When InGeSe (space group R-3m, No. 166) is calculated with r2SCAN+rVV10, the incompressibility is 35 GPa.
We ran DFT (PBEsol) on TiNb3Fe4Al16 (space group P4/mmm, No. 123) and found that its incompressibility is 138 GPa.
We ran DFT (PBEsol) on Ba8Sc2Cr4Hf5V2As2O20 (space group P4/mmm, No. 123) and found that its incompressibility is 133 GPa.
We ran DFT (r2SCAN) on α-nickel monosulfide and found that its incompressibility is 113 GPa. Measurements on it find a bulk modulus of 156 GPa (NiAs type, isothermal, powder XRD).
We ran r2SCAN+rVV10 on BaSn2As2 (space group P63/mmc) and found that its incompressibility is 45 GPa.
We ran DFT (r2SCAN) on Fe2PdSi2 (space group C2/m, No. 12) and found that its incompressibility is 133 GPa.
When Na2MnNb2O5 (space group R3m, No. 160) is calculated with r2SCAN+U, the incompressibility is 150 GPa.
We ran DFT (r2SCAN) on willemite-II Si3N4 (space group I-43d) and found that its incompressibility is 274 GPa. Experiment gives Si3N4 (P63/m) a bulk modulus of 270 GPa (equation of state).
When FeCo2Rh2 (space group P4/m, No. 83) is calculated with DFT (r2SCAN), the incompressibility is 206 GPa.
We ran r2SCAN+rVV10 on LiGeTe2 (space group R-3m) and found that its incompressibility is 41 GPa.
When Ag2Th2N2TeSe (space group R3m, No. 160) is calculated with DFT (r2SCAN), the incompressibility is 94 GPa.
We ran DFT (r2SCAN) on Ba7Gd6NiTe12 (space group R-3, No. 148) and found that its incompressibility is 28 GPa.
We ran DFT (r2SCAN) on Zr3TaMn3 (space group P6mm, No. 183) and found that its incompressibility is 102 GPa.
We ran r2SCAN+U on VO (space group P2/c) and found that its incompressibility is 182 GPa.
We ran DFT (r2SCAN) on nickel(II) tellurite (space group Pnma, No. 62) and found that its incompressibility is 118 GPa.
When SbTeBr (space group Pnma, No. 62) is calculated with r2SCAN+rVV10, the incompressibility is 21 GPa.
When K2TiAs2 (space group Ibam, No. 72) is calculated with DFT (r2SCAN), the incompressibility is 24 GPa.
When LaMn2Ni3 (space group Cmmm, No. 65) is calculated with DFT (r2SCAN), the incompressibility is 106 GPa.
We ran DFT (r2SCAN) on Os2TiGe (space group Fm-3m) and found that its incompressibility is 279 GPa.
We ran r2SCAN+rVV10 on In2GeSe (space group I-42d) and found that its incompressibility is 51 GPa.
We ran DFT (r2SCAN) on VSi2N4 (space group P63/mmc) and found that its incompressibility is 103 GPa.
When ZrNb2N2 (space group P63/mmc) is calculated with DFT (PBEsol), the incompressibility is 263 GPa.
We ran DFT (r2SCAN) on Y2Be2ZrO7 (space group C2/c, No. 15) and found that its incompressibility is 159 GPa.
We ran DFT (r2SCAN) on Rb3Cu2Br3Cl6 (space group R-3c) and found that its incompressibility is 13 GPa.